Calculated properties

orthorhombic K2Te3 (#62) / PET-OMAD-S (machine-learned potential) (remark: doubtful) / cell volume per atom: 35.6 Å^3/atom; vs expt.: volume 37.70 Å³/atom (diffraction)
tetragonal Pb2ZrTiO6 (#99), -3% [001] uniaxial strain, lateral dimensions fixed / GGA-PBE / nearest-neighbor distance averaged over all atoms: 2.050 Å / minimum first-shell distance around Pb: 2.545 Å / d_max from Pb to its first coordination shell: 2.545 Å
t-ZrO2 / LDA (remark: without LO-TO splitting) / highest Γ-point phonon frequency: 662 1/cm; vs expt.: highest zone-centre phonon 648 cm⁻¹ (tetragonal, powder, Raman spectroscopy)
rhombohedral ScInN2 (#166), external pressure of 8 GPa / HSEsol / theoretical VBM–CBM gap: 3.08 eV
tetragonal NbNi9Al2 (#123), uniaxial [100] strain of -0.75% / GGA-PBEsol / cell volume per atom: 11.2 Å^3/atom
orthorhombic TaWN2 (#44), biaxially strained by +1% in the (001) plane / GGA-PBE / d_max from Ta to its first coordination shell: 2.229 Å / εzz (z normal to the (001) plane): -0.588 %
Ga2Al2N3P (Cm) / MACE-MPA-0 (machine-learned potential) / K0: 121 GPa
trigonal Al2NP (#156), ε_biax = +1% in the (0001) plane, all other strains zero / SevenNet-l3i5 (machine-learned potential) / lowest Γ-point phonon frequency excluding acoustic modes (imaginary reported as negative): 143.6 1/cm
rhombohedral TaNb3C3 (#160) / GGA-PBE / unit-cell parameter a: 3.139 Å / unit-cell parameter c: 30.75 Å / density: 9.407 g/cm^3 / nearest-neighbor distance averaged over all atoms: 2.200 Å / minimum first-shell distance around Ta: 2.150 Å / d_max from Ta to its first coordination shell: 2.150 Å
monoclinic Nb2W2S5TeSe2 (#6) / LDA / density of states within about 0.4 eV of the Fermi energy: 0.347 states/eV per atom
CsCl-type RbCl, biaxially strained by -0.5% in the (110) plane / HSE06@PBE / theoretical minimum vertical band gap: 6.544 eV; vs expt.: unstrained RbCl (rocksalt, Fm-3m): band gap 8.2 eV (80 K, direct, Γ15(3/2)-Γ1 interband threshold, optical absorption)
trigonal SbI3, biaxially strained by +0.5% in the (0001) plane / r²SCAN / theoretical VBM–CBM gap: 2.23 eV; vs expt.: unstrained SbI3 (R-3): band gap 2.1 eV (single crystal, 295 K, optical absorption)
rhombohedral MgSi2 (#166), uniaxial [0001] strain of -0.8% / CHGNet 0.3.0 (machine-learned potential) / cell volume per atom: 19.4 Å^3/atom
monoclinic TaNbO5 (#6), biaxially strained by +2% in the (010) plane / GGA-PBE / CBM effective mass: 0.78 m_e
Ta2HfMoSe8 (P3m1) / PBE+D3(BJ) / ΔHf: -0.83 eV atom⁻¹
rhombohedral In2Ga2AlSb5 (#160), biaxially strained by +1.5% in the (0001) plane / MACE-MPA-0+D3(BJ) (machine-learned potential) / lowest Γ-point phonon frequency excluding acoustic modes (imaginary reported as negative): 28.08 1/cm